Computed values

GeSi3 (P3m1); PW91 (remark: without LO-TO splitting); highest optical phonon frequency at Γ: 479 cm^-1; vs lab value: Si0.75Ge0.25 (diamond-type random alloy, Fd-3m): highest zone-centre phonon = 502 cm⁻¹ (film, 300 K, Raman scattering)
V4Mn3Fe5 (P63/mmc); GGA-PBE; net magnetic moment μ: 0.09 μ_B/atom
rock-salt lanthanum antimonide (#225), (001)-plane biaxial strain: +1%; WC+SOC (remark: doubtful); density of electronic states g(E) within roughly 0.2 eV on either side of the Fermi level: 0.149 states/eV per atom
CoRhRu2 (#25), (001)-plane biaxial strain: +2%; PET-OMat-S (machine-learned potential); strain energy: 14.92 meV per atom; mean in-plane normal stress in the tension-positive convention: 8.702 GPa
L10 NiFe (#123), +2% (001) biaxial strain, out-of-plane dimension fixed; GGA-PBEsol; net magnetic moment μ: 1.64 μ_B/atom; vs lab value: unstrained Fe0.5Ni0.5 (alloy, Fm-3m): saturation moment per atom = 1.65 μB (magnetisation)
V3Ca5O12 (#2); PBE+U; maximum atom-resolved spin moment: 1.000 Bohr magnetons
ordered CuGaS1.5Se0.5 (#1), C2 ordered phase, 50% dissimilar pairs; GGA-PBEsol; unit cell dimension a: 5.346 angstrom; lattice constant b: 5.362 angstrom; cell parameter along the c axis: 6.514 angstrom; density: 4.816 g cm⁻³; average nearest-neighbor distance: 2.289 angstrom
Zr2SnSrO6 (#123), under 4 GPa pressure; PBE0@PBE; theoretical bandgap energy: 4.91 eV
ordered Ta0.6Nb0.4C (#166); GGA-PBEsol; unit cell dimension a: 3.144 angstrom; cell parameter along the c axis: 38.50 angstrom; density: 11.93 g cm⁻³; average nearest-neighbor distance: 2.219 angstrom; minimum first-shell distance around Nb: 2.221 angstrom; d_max from Nb to its first coordination shell: 2.233 angstrom
germanium selenide, ultrathin sheet; HSE06@PBE; electron affinity: 3.22 eV
RuSi2 (#225), lattice fixed to that of NiSi2; r2SCAN meta-GGA; minimum optical phonon frequency ω_min at the Γ point (imaginary modes negative): 359.2 cm^-1
ordered Ge0.125Si0.875C (#156), +0.75% [0001] uniaxial strain; PET-OMAD-S (machine-learned potential); mean atomic volume: 10.6 Å³ per atom